DFT results

Calculations on monoclinic C4Br6 (space group C2/m, No. 12) with PET-MAD-S 1.6+D3(BJ) (machine-learned potential) (remark: without LO-TO splitting) yield a highest Γ-point phonon frequency of 2156 cm^-1.
With PET-MAD-S 1.6 (machine-learned potential), we obtain for rhombohedral ZnBa2SeO6 (space group R-3m, No. 166) (remark: without LO-TO splitting) a highest Γ-point phonon frequency of 675 cm^-1.
With PET-OMat-S (machine-learned potential), we obtain for monoclinic CrAuS2 (space group P2/c, No. 13) (remark: not the ground state; without LO-TO splitting) a highest Γ-point phonon frequency of 380 cm^-1.
With HSE06 hybrid DFT, we obtain for trigonal ordered Si1.5Sn0.5C (space group P3m1, No. 156) (remark: without LO-TO splitting) a highest Γ-point phonon frequency of 823 cm^-1.
With WC, we obtain for tetragonal MnTl2F4 (space group I4/mmm, No. 139) (remark: without LO-TO splitting) a highest Γ-point phonon frequency of 385 cm^-1.
With MACE-MPA-0 (machine-learned potential), we obtain for tetragonal InNi2MnN (space group P4/mmm, No. 123) (remark: without LO-TO splitting) a highest Γ-point phonon frequency of 523 cm^-1.
With r2SCAN meta-GGA, we obtain for monoclinic K2CaI4 (space group C2/m, No. 12) (remark: without LO-TO splitting) a highest Γ-point phonon frequency of 181 cm^-1.
With DFT (PBEsol), we obtain for hexagonal Ru2SrO6 (space group P63/mcm, No. 193) (remark: without LO-TO splitting) a highest Γ-point phonon frequency of 648 cm^-1. When Ru2SrO6 (layered hexagonal, Ru honeycomb, P-31m) is measured, the highest zone-centre phonon is 632.5 cm⁻¹ (powder, 300 K, polarized Raman).
Calculations on hexagonal PtAs (space group P63/mmc, No. 194) with DFT (PBEsol) (remark: without LO-TO splitting) yield a highest Γ-point phonon frequency of 193 cm^-1.
Calculations on orthorhombic AlAu2Pd3 (space group Cmmm, No. 65) with PET-OMat-S (machine-learned potential) (remark: without LO-TO splitting) yield a highest Γ-point phonon frequency of 264 cm^-1.
With PET-OMat-S (machine-learned potential), we obtain for monoclinic Ti2RuBi3O9 (space group C2/m, No. 12) (remark: without LO-TO splitting) a highest Γ-point phonon frequency of 646 cm^-1.
Calculations on CsNa2As (space group R-3m) with MACE-MPA-0 (machine-learned potential) (remark: without LO-TO splitting) yield a highest Γ-point phonon frequency of 194 cm^-1.
Calculations on trigonal HgCdSTe (space group P3m1, No. 156) (under biaxial strain of +1.5% in the (11-20) plane, other dimensions fixed) with DFT (PBEsol) (remark: without LO-TO splitting) yield a highest Γ-point phonon frequency of 229 cm^-1.
With SevenNet-l3i5 (machine-learned potential), we obtain for trigonal In3Au3Ni3Ag (space group P3m1, No. 156) (remark: without LO-TO splitting) a highest Γ-point phonon frequency of 217 cm^-1.
Calculations on tetragonal Pd2ZrSc3 (space group P4/mmm, No. 123) with MACE-MPA-0 (machine-learned potential) (remark: without LO-TO splitting) yield a highest Γ-point phonon frequency of 203 cm^-1.
Calculations on Ag4Au5Pd (space group P2/m) with PET-OMat-S (machine-learned potential) (remark: without LO-TO splitting) yield a highest Γ-point phonon frequency of 157 cm^-1.
Calculations on rhombohedral GaLa2Te (space group R-3m, No. 166) with DFT (PBEsol) (remark: without LO-TO splitting) yield a highest Γ-point phonon frequency of 159 cm^-1.
With MACE-MPA-0 (machine-learned potential), we obtain for tetragonal OsCs3S4 (space group I4/mmm, No. 139) (remark: doubtful: it relaxed to a cell whose proportions differ from the given one's by over 8%; without LO-TO splitting) a highest Γ-point phonon frequency of 382 cm^-1.
Calculations on triclinic Zn2Au3Cu3Ba8 (space group P1, No. 1) with PET-OMat-S (machine-learned potential) (remark: without LO-TO splitting) yield a highest Γ-point phonon frequency of 129 cm^-1.
With HSE06 hybrid DFT, we obtain for tetragonal AlMg3Ba4 (space group P4/mmm, No. 123) (remark: without LO-TO splitting) a highest Γ-point phonon frequency of 154 cm^-1.
With SevenNet-0 (machine-learned potential), we obtain for monoclinic CuPbF4 (space group C2/m, No. 12) (remark: without LO-TO splitting) a highest Γ-point phonon frequency of 406 cm^-1.
With HSE06 hybrid DFT, we obtain for PbFCl-type CaFCl (under biaxial strain of +2.4% in the (001) plane) (remark: without LO-TO splitting) a highest Γ-point phonon frequency of 328 cm^-1.
Calculations on tetragonal AgPd2Mg (space group P4/mmm, No. 123) with optB88-vdW (remark: without LO-TO splitting) yield a highest Γ-point phonon frequency of 241 cm^-1.
With DFT (PBEsol), we obtain for tetragonal MnSiAl2 (space group I4/mmm, No. 139) (remark: without LO-TO splitting) a highest Γ-point phonon frequency of 409 cm^-1.